Computed values

ordered Ge₀.₇₅Sn₀.₂₅S₀.₅Te₀.₅ (P4/mmm), at p = 1 GPa
functional: DFT-r2SCAN
cell volume per atom: 24.5 A^3/atom

Al2PAs (Ima2)
functional: DFT-PBEsol
crystallographic density Dx: 3.065 g/cm3
mean NN distance: 2.395 Å
unit-cell parameter a: 7.883 Å
unit cell dimension b: 7.884 Å
length of lattice vector c: 11.15 Å

AlB2-type CaSi₂
functional: DFT-r2SCAN
remark: doubtful
Fermi-surface average of vF: 6.925 10⁵ m/s

Ta₄Ru₂N₃ (C2/m)
functional: DFT (LDA)
electronic density of states near the Fermi level (within about 0.2 eV): 0.598 states/eV per atom

MnFeNi₂ (Pmmm), (100) plane strained biaxially by +2%
functional: DFT-PBE
maximum first-shell bond length around manganese: 2.681 Å
strain perpendicular to the (100) plane: -1.355 %

SiC (P63/mmc)
functional: DFT-PBEsol
crystallographic density Dx: 3.984 g/cm3
mean NN distance: 2.029 Å
unit-cell parameter a: 2.854 Å
length of lattice vector c: 4.738 Å
closest interatomic contact involving silicon: 2.029 Å
expt.: SiC (α (hexagonal), P63mc): density 3.21 g/cm³

In₃PAs₂ (Imm2)
functional: SevenNet-0 (machine-learned potential)
min. optical phonon freq. at Γ (imag. as negative): 57.19 cm-1

ordered ZnSe₀.₅Te₀.₅ (P4̄m2), uniaxial strain ε = +2% along [110]
functional: HSE06@PBE
calculated energy gap: 1.64 eV
expt.: unstrained ZnSe0.5Te0.5 (alloy, F-43m): band gap 2.12 eV

GaAl₂B₃N₆ (Cm), uniaxial strain ε = -3% along [100]
functional: DFT-PBEsol
maximum first-shell bond length around gallium: 1.877 Å
mean ε_trans: 0.654 %

Ca₂Y₂CBi₂ (P6̄m2)
functional: DFT-PBE
remark: doubtful: it includes the strain energy of another functional's geometry
ΔEf: -0.34 eV per atom

ordered Si₀.₅Ge₂.₅P₄ (Pm)
functional: DFT-PBE
remark: doubtful: it includes the strain energy of another functional's geometry
ΔEf: 0.25 eV per atom

Hg2Be2S3Se (P3m1)
functional: DFT-PBE
cell volume per atom: 21.0 A^3/atom

TiSnTe4 (P-3m1)
functional: DFT-PBEsol
remark: doubtful: it includes the strain energy of another functional's geometry
ΔEf: -0.34 eV per atom

ordered GeS₀.₂₅Se₀.₂₅Te₀.₅ (Pm)
functional: optB88-vdW
cell volume per atom: 27.2 A^3/atom

AgAuO (P4/mmm), at p = 2.5 GPa
functional: DFT-PBEsol
min. optical phonon freq. at Γ (imag. as negative): -39.00 cm-1

NdAlGe (I4₁md), (001) in-plane biaxial strain of +2.4%, no out-of-plane cell relaxation
functional: DFT (LDA)
calculated energy gap: 0.00 eV

RuNiSi₂ (P2₁), uniaxial strain ε = +1% along [010]
functional: DFT-HSE06
remark: doubtful: the gap is so narrow that the bands may be crossed or inverted
calculated lowest direct bandgap: 0.424 eV

ordered Cd₀.₇₅Zn₀.₂₅O (C2/m)
functional: DFT-PBE
crystallographic density Dx: 7.637 g/cm3
mean NN distance: 2.270 Å
unit-cell parameter a: 10.95 Å
unit cell dimension b: 3.288 Å
length of lattice vector c: 5.729 Å
interaxial angle β in the conventional cell: 100.1 °

SnSiGe2 (P3m1)
functional: DFT (LDA)
remark: doubtful: it includes the strain energy of another functional's geometry
ΔEf: 0.11 eV per atom

LiVF₃ (R3̄), (0001) plane strained biaxially by -1%
functional: DFT-PBEsol
maximum atom-resolved spin moment: 2.235 μB
elastic strain energy: 0.893 meV/atom
mean biaxial stress (tension positive): -0.856 GPa

MnCo2Nb2O8 (C2/c)
functional: DFT-r2SCAN
magnetic moment: 0.85 μB/atom

ordered VMoGe₁.₅Si₂.₅ (Amm2)
functional: DFT-PBEsol
ΔEf: -0.42 eV per atom

CdSn5O6 (Cm), +1.5% uniaxial strain along [100]
functional: MACE-MPA-0+D3(BJ) (machine-learned potential)
elastic strain energy: 0.868 meV/atom
uniaxial stress (+ tensile, − compressive): 0.989 GPa

In₂CN (R3̄m), at the lattice parameters of Sc₂CN
functional: DFT-PBE
C13: 161.1 GPa
C33: 363.9 GPa
C44: 105.3 GPa
Poisson's ratio (Voigt–Reuss–Hill average): 0.308
longitudinal sound velocity vl (polycrystalline): 6.463 km s⁻¹
S-wave velocity of the polycrystalline material: 3.403 km s⁻¹

rock-salt VH
functional: DFT-PBEsol
cell volume per atom: 7.4 A^3/atom

LiRhAl₂ (Fm3̄m)
functional: optB86b-vdW
electronic density of states near the Fermi level (within about 0.2 eV): 0.373 states/eV per atom
Fermi-surface average of vF: 8.154 10⁵ m/s
isotropic shear modulus μ (Hill approximation): 60.45 GPa
Young's modulus (Voigt–Reuss–Hill average): 155.9 GPa
C11: 161.0 GPa
C12: 104.7 GPa

γ-Si₃N₄ (Fd3̄m), at p = 6 GPa
functional: DFT-PBEsol
unit-cell parameter a: 7.698 Å
crystallographic density Dx: 4.085 g/cm3
mean NN distance: 1.795 Å
shortest N–neighbor distance in the first coordination shell: 1.765 Å
maximum first-shell bond length around nitrogen: 1.870 Å
volume change: -1.852 %
expt.: Si3N4 (cubic spinel (gamma), Fd-3m) at ambient pressure: a = 7.738 Å (powder, quoted from earlier experiment); Si3N4 (cubic spinel, Fd-3m): density 3.93 g/cm³ (approximate, high-pressure phase metastable at ambient pressure)

CaAl₂TiO₆ (R32)
functional: DFT-PBE
remark: doubtful
electron effective mass m*: 1.63 m_e

ordered Si₀.₂₅Ge₀.₇₅ (P4̄m2)
functional: DFT-HSE06
calculated lowest direct bandgap: 1.216 eV

HfTi₂VSi₄ (Pmm2)
functional: RPBE
remark: doubtful: it includes the strain energy of another functional's geometry
ΔEf: -0.40 eV per atom

CsCoV₂O₇ (P2/c)
functional: PBE+U
cell volume per atom: 13.6 A^3/atom

Mg₃Al₂N₄ (C2/c), uniaxial strain ε = +1.2% along [100]
functional: DFT-PBEsol
elastic strain energy: 0.518 meV/atom
uniaxial stress (+ tensile, − compressive): 1.330 GPa